First-principles data

Ca8Pd6CuAg in Fmm2 was studied in PBEsol, where its density of states within about 0.4 eV of the Fermi level equals 0.375 states/eV per atom.
Sr4Mg4Ga3Sn in Pm was studied in LAK, where its density of states within about 0.4 eV of the Fermi level equals 0.551 states/eV per atom.
iron(II,III) oxide (Fe3O4) in Cmcm (at 15 GPa) was studied in optPBE-vdW (remark: not the ground state), where its density of states within about 0.4 eV of the Fermi level equals 1.068 states/eV per atom, its spin polarisation near the Fermi level equals -47.11 % and its largest spin moment on one atom equals 3.565 μB. Measurements on Fe3O4 (Fd-3m) at ambient pressure find an ordered moment of 3.82 μB (for Fe, A site, polarized neutron diffraction).
Within EV93, Pd2TeSe3 in Pc (biaxially strained by +1.5% in the (010) plane) is found to have a density of states within about 0.4 eV of the Fermi level of 0.575 states/eV per atom.
Within PBEsol, SrCaMgAl7 in P-4m2 is found to have a density of states within about 0.4 eV of the Fermi level of 0.286 states/eV per atom.
Within PBEsol, Ni2GaS4 in Fd-3m is found to have a density of states within about 0.4 eV of the Fermi level of 0.662 states/eV per atom, a shear modulus (Hill average) of 32.92 GPa, a Young's modulus (Hill average) of 89.56 GPa, an elastic constant C11 of 130.2 GPa, an elastic constant C12 of 94.88 GPa and an elastic constant C44 of 49.88 GPa.
Ti6PdSn in P3 was studied in HSEsol, where its density of states within about 0.4 eV of the Fermi level equals 0.652 states/eV per atom.
Within r2SCAN, Pt4Ag2InGa in P4/mmm (+2% biaxial strain in the (001) plane, other dimensions held) is found to have a density of states within about 0.4 eV of the Fermi level of 0.279 states/eV per atom and a mean in-plane stress, positive in tension of 6.398 GPa.
Within rev-vdW-DF2, WTa3Te8 in P-6m2 (at 4 GPa) is found to have a density of states within about 0.4 eV of the Fermi level of 0.614 states/eV per atom.
Fe2CoNiGe8 in Immm was studied in OFR2, where its density of states within about 0.4 eV of the Fermi level equals 0.329 states/eV per atom, its spin polarisation near the Fermi level equals 34.07 % and its largest spin moment on one atom equals 0.760 μB.
BaCoNi3O8 in R-3m was studied in PBEsol, where its density of states within about 0.4 eV of the Fermi level equals 0.593 states/eV per atom, its spin polarisation near the Fermi level equals 33.12 %, its shear modulus (Hill average) equals 36.28 GPa, its Young's modulus (Hill average) equals 96.77 GPa, its elastic constant C11 equals 222.4 GPa and its elastic constant C12 equals 95.91 GPa.
Nb2SSeTe2 in P3m1 (biaxially strained by -0.5% in the (0001) plane) was studied in r2SCAN+rVV10, where its density of states within about 0.4 eV of the Fermi level equals 0.731 states/eV per atom, its energy relative to the unstrained cell equals 0.598 meV/atom and its mean in-plane stress, positive in tension equals -0.847 GPa.
Within PBEsol, Co7GeSi6 in P4/mmm is found to have a density of states within about 0.4 eV of the Fermi level of 0.651 states/eV per atom, a spin polarisation near the Fermi level of -25.03 % and a largest spin moment on one atom of 0.522 μB.
Within EV93, Sr4WSnO8 in P4/mmm (+1.5% uniaxial strain along [100]) is found to have a density of states within about 0.4 eV of the Fermi level of 0.202 states/eV per atom.
Sn5Pb4Si3 in P3m1 was studied in TASK, where its density of states within about 0.4 eV of the Fermi level equals 0.145 states/eV per atom.
Nb2PtAl3 in P63/mmc (on the lattice of Nb2NiAl3) was studied in r2SCAN-L, where its density of states within about 0.4 eV of the Fermi level equals 0.392 states/eV per atom.
Within PBEsol, Ba2Ru2O7 in Fd-3m is found to have a density of states within about 0.4 eV of the Fermi level of 0.832 states/eV per atom.
Within HSE06, Ta2Pt9Ni in P4/mmm is found to have a density of states within about 0.4 eV of the Fermi level of 0.323 states/eV per atom, a spin polarisation near the Fermi level of -25.30 % and a largest spin moment on one atom of 1.041 μB.
Within rev-vdW-DF2, Ge5Te6 in R-3m (biaxially strained by +2% in the (0001) plane) is found to have a density of states within about 0.4 eV of the Fermi level of 0.527 states/eV per atom, an energy relative to the unstrained cell of 3.693 meV/atom and a mean in-plane stress, positive in tension of 0.887 GPa.
Within r2SCAN, MgVN2 in R-3m (magnetic ordering: ferromagnetic) is found to have a density of states within about 0.4 eV of the Fermi level of 0.283 states/eV per atom, a spin polarisation near the Fermi level of 73.50 % and a largest spin moment on one atom of 0.893 μB.
Within optPBE-vdW, ScMn3S4 in R-3m is found to have a density of states within about 0.4 eV of the Fermi level of 0.491 states/eV per atom and a largest spin moment on one atom of 4.047 μB.
CuTa3Nb2Ru6 in P4mm was studied in r2SCAN, where its density of states within about 0.4 eV of the Fermi level equals 0.607 states/eV per atom.
Within N12, NiPtAl12 in P-1 is found to have a density of states within about 0.4 eV of the Fermi level of 0.338 states/eV per atom.
PdNi3Au3In5 in P3m1 was studied in vdW-DF2, where its density of states within about 0.4 eV of the Fermi level equals 0.488 states/eV per atom.
HfTiTl4Al6 in I-42m was studied in r2SCAN, where its density of states within about 0.4 eV of the Fermi level equals 0.417 states/eV per atom.
Within vdW-DF2, VAu4 in I4/m (moments aligned ↑↑↓) is found to have a density of states within about 0.4 eV of the Fermi level of 0.718 states/eV per atom, a spin polarisation near the Fermi level of 22.88 %, a largest spin moment on one atom of 1.963 μB and an energy relative to the parallel start of -26.20 meV per V atom. Experimentally, VAu4 (I4/m) has an ordered moment of 1 μB (for V, pulsed-field magnetization).
Within OFR2, Cu3AsS4 in Fmm2 is found to have a density of states within about 0.4 eV of the Fermi level of 0.212 states/eV per atom.
CrAl4 in I4/m (spins alternating (001) planes) was studied in vdW-DF-cx, where its density of states within about 0.4 eV of the Fermi level equals 0.526 states/eV per atom and its largest spin moment on one atom equals 0.740 μB.
Within HSE06, VSnS3Se in Ima2 (-1% biaxial strain in the (001) plane) is found to have a density of states within about 0.4 eV of the Fermi level of 0.222 states/eV per atom, a spin polarisation near the Fermi level of 61.39 % and a largest spin moment on one atom of 1.169 μB.
Within PBEsol, SnSi5 in P-3m1 (constrained to the GeSi5 lattice) is found to have a density of states within about 0.4 eV of the Fermi level of 0.188 states/eV per atom.
Within HSE06, Co6Sn5Al in Cmmm is found to have a density of states within about 0.4 eV of the Fermi level of 0.184 states/eV per atom, a spin polarisation near the Fermi level of 16.01 % and a largest spin moment on one atom of 1.185 μB.
Ti2NbCo4Ge4 in Immm was studied in r2SCAN, where its density of states within about 0.4 eV of the Fermi level equals 0.676 states/eV per atom.